First-principles data

When BaPdO3 (C2/m) is calculated with DFT (LDA) (remark: doubtful: it includes the strain energy of another functional's geometry), the formation energy is -1.75 eV per atom.
We ran DFT-HSE06 on rhombohedral KIrSe2 (R3m, #160) and found that its formation energy is -0.80 eV per atom.
We ran rVV10 on triclinic ordered W0.5Mo0.5Se0.25S1.75 (P1, #1) and found that its formation energy is -0.88 eV per atom.
We ran DFT-r2SCAN on rhombohedral CdIn2PbCl6 (R3, #146) and found that its formation energy is -1.19 eV per atom.
When monoclinic ordered Cs0.5Rb0.5GeF3 (Pm, #6) is calculated with r²SCAN+D3(BJ)-ATM+SOC, the formation energy is -2.65 eV per atom.
We ran r²SCAN+SOC on LaAgGa2 (R-3m) (remark: doubtful: it includes the strain energy of another functional's geometry) and found that its formation energy is -0.52 eV per atom.
When KPbIrH6 (P3m1) is calculated with PBEsol+SOC (remark: doubtful: it includes the strain energy of another functional's geometry), the formation energy is -0.16 eV per atom.
When tetragonal Y2RhSi2 (P4/mbm, #127) is calculated with r²SCAN+rVV10, the formation energy is -1.00 eV per atom.
We ran DFT-r2SCAN on trigonal Sn3Ge8Si (P3m1, #156) and found that its formation energy is 0.09 eV per atom.
We ran DFT-PBEsol on tetragonal Al2CTe (P-4m2, #115) and found that its formation energy is -0.02 eV per atom.
When orthorhombic Ni3IrCo4 (C222, #21) is calculated with PET-OMat-S (machine-learned potential), the formation energy is 0.02 eV per atom.
We ran DFT-r2SCAN on NaAlSe2O8 (C2/m) and found that its formation energy is -1.46 eV per atom.
When tetragonal CuHf2Sb3 (P-4m2, #115) is calculated with DFT-HSE06 (remark: doubtful: it includes the strain energy of another functional's geometry), the formation energy is -0.46 eV per atom.
When orthorhombic Cr2Ni3Pt3 (Fmmm, #69) is calculated with AM05 (remark: doubtful: it includes the strain energy of another functional's geometry), the formation energy is -0.12 eV per atom.
When Ba2CuAgC (P4/mmm) is calculated with DFT-HSE06 (remark: doubtful: it includes the strain energy of another functional's geometry), the formation energy is 0.19 eV per atom.
We ran DFT-r2SCAN on tetragonal Ti2NbIn (P4/mmm, #123) and found that its formation energy is -0.21 eV per atom.
When cubic YZrInGa (F-43m, #216) is calculated with DFT-r2SCAN, the formation energy is -0.40 eV per atom.
When cubic PtIn4 (Pm-3m, #221) is calculated with DFT-HSE06 (remark: doubtful: it includes the strain energy of another functional's geometry), the formation energy is -0.20 eV per atom.
When tetragonal AlLa2Y (P4/mmm, #123) is calculated with DFT-PBEsol, the formation energy is -0.07 eV per atom.
We ran mBEEF on orthorhombic RbBe3ZnPAs2 (Pmm2, #25) and found that its formation energy is -0.33 eV per atom.
When trigonal CaScNi2Ga2 (P-3m1, #164) is calculated with DFT-r2SCAN, the formation energy is -0.55 eV per atom.
We ran DFT (LDA) on cubic Au7Ga (Fm-3m, #225) (remark: doubtful: it includes the strain energy of another functional's geometry) and found that its formation energy is -0.03 eV per atom.
We ran DFT-PBEsol on cubic HfNb3C4 (Pm-3m, #221) and found that its formation energy is -0.73 eV per atom.
When tetragonal HfZnIn2 (P4/mmm, #123) is calculated with rMS-RPBEl, the formation energy is -0.18 eV per atom.
When tetragonal La2Mn2O3S2 (I4/mmm, #139) is calculated with DFT (LDA) (remark: doubtful: it includes the strain energy of another functional's geometry), the formation energy is -2.35 eV per atom.
We ran PET-MAD-S 1.6 (machine-learned potential) on monoclinic BeZn3Hg2S5Se (Cm, #8) and found that its formation energy is -0.72 eV per atom.
When tetragonal CaMgSe2 (P4/mmm, #123) is calculated with DFT-HSE06 (remark: doubtful: it includes the strain energy of another functional's geometry), the formation energy is -1.74 eV per atom.
When LiNbO3-type lithium metatantalate is calculated with OFR2, the formation energy is -2.78 eV per atom. When it is measured, the formation enthalpy is -1416 kJ/mol (rhombohedral, powder, 298 K, oxide melt solution calorimetry with thermochemical cycle).
When trigonal YSc2S3 (P-3m1, #164) is calculated with MS1, the formation energy is -1.97 eV per atom.
We ran DFT-PBEsol on Cs3TeO3F3 (R3) and found that its formation energy is -2.01 eV per atom.
When InMnVBr6 (P312) is calculated with optB86b-vdW (remark: doubtful: it includes the strain energy of another functional's geometry), the formation energy is -1.02 eV per atom.
When Lu2In2S (R-3m) is calculated with SevenNet-l3i5 (machine-learned potential), the formation energy is -0.85 eV per atom.